Calculated properties

A15 V₃Sn / r2SCAN meta-GGA / unit-cell parameter a: 4.935 Å / ρ_calc: 7.502 g/cm³ / average nearest-neighbor distance: 2.540 Å / shortest center-to-vertex distance in the V coordination polyhedron: 2.468 Å / maximum first-shell bond length around vanadium: 3.022 Å [observed: a = 4.96 Å (X-ray diffraction)]
CrPt [#51] / PET-OMat-S (machine-learned potential) (remark: not the ground state) / minimum optical phonon frequency ω_min at the Γ point (imaginary modes negative): 88.14 cm⁻¹
MgLi2SnS4 [P-42m] / HSE06 hybrid DFT / heat of formation: -1.14 eV per atom
PuO [R-3m] / DFT (PBEsol) (remark: doubtful) / theoretical Eg: 0.00 eV